Calculated properties

- Pd: PET-OMAD-S (machine-learned potential) bulk modulus B 206 GPa; vs lab value: bulk modulus = 193 GPa (fcc, 298 K, from elastic constants)
- B4N3As (space group P-6m2, hexagonal): GFN1-xTB (tight binding) (remark: doubtful: it relaxed to a cell whose proportions differ from the given one's by over 8%) V/N 11 Å3/atom
- SnSi2 (space group I-4m2, tetragonal): GW (G0W0 from PBE) calculated band gap Eg 0.7 eV
- Ir (space group Fd-3m, cubic): PBEsol V/N 15 Å3/atom; vs lab value: Ir (Fm-3m): volume = 14.15 Å³/atom (diffraction)
- Sb (space group P4/mmm, tetragonal): r²SCAN+rVV10 V/N 29 Å3/atom; vs lab value: Sb (R-3m): volume = 29.99 Å³/atom (78 K, diffraction)
- fluorite-type SiO2: r²SCAN (remark: doubtful: it includes the strain energy of another functional's geometry) relative energy (anatase structure taken as zero) 1098 meV per atom
- SnGeSi14 (space group P-4m2): r²SCAN formation energy from the elements 0.0 eV atom⁻¹
- MgCdPb2O4 (space group P4mm): LDA average electron effective mass 0.35 m_e
- AlInO3 (space group R-3c, rhombohedral), +2% biaxial strain parallel to (0001), zero out-of-plane strain: PBE+D4 calculated Eg^dir 1.653 eV
- TaNbS5 (space group Cmcm, orthorhombic): r²SCAN calculated band gap Eg 0.0 eV
- Fe2Co2Ni (space group R3m, rhombohedral): r²SCAN crystal density 8.561 g/cc, average nearest-neighbor distance ⟨dNN⟩ 2.478 Å, a 2.505 Å, cell parameter along the c axis 30.86 Å, mean distance d_avg of the 12 nearest atoms from the Ni site 2.501 Å
- wurtzite ZnS, uniaxial [1-100] strain of +3%, laterally clamped: PBE lowest zone-center optical phonon frequency (negative if imaginary) 68.84 cm^-1, mean clamped-ion dielectric constant 5.874, long-wavelength refractive index n∞ averaged over polarisation directions 2.424; vs lab value: unstrained ZnS (phase not stated): electronic permittivity = 5, refractive index = 2.4 (approximate)
- TiV (space group Cmmm, orthorhombic), lattice parameters set to TiNb values: SevenNet-l3i5 (machine-learned potential) (remark: without LO-TO splitting) highest phonon wavenumber at q = 0 (without LO–TO splitting) 149 cm^-1
- SrCu2O2 (space group I41/amd, tetragonal), +1.6% biaxial strain parallel to (001), zero out-of-plane strain: revPBE+D3(BJ) calculated band gap Eg 1.8 eV; vs lab value: unstrained SrCu2O2 (I41/amd): band gap = 3.3 eV (298 K)
- W2MoS9 (space group Cmmm), at 1 GPa: LDA near-Fermi-level density of states (DOS, window half-width ≈ 0.4 eV) 0.624 states/eV per atom
- Ba3Ti4Mn2O15 (space group C2/m): r²SCAN largest local magnetic moment (spin contribution) 2.840 μB